Calculated properties

| Compound | Space group | Case | Theory | Volume [Å³ per atom] | experimental value |
|---|---|---|---|---|---|
| Bi₂S₃ | Pnma, #62 | -1% uniaxial strain along [010] | PBE+D3(BJ) | 24.1 | unstrained Bi2S3 (Pnma): volume 25.35 Å³/atom (diffraction) |
| K2NiF4-type ZrSr₂O₄ | - | -1.5% biaxial strain in the (001) plane | PET-OMat-S (machine-learned potential) | 15.5 | - |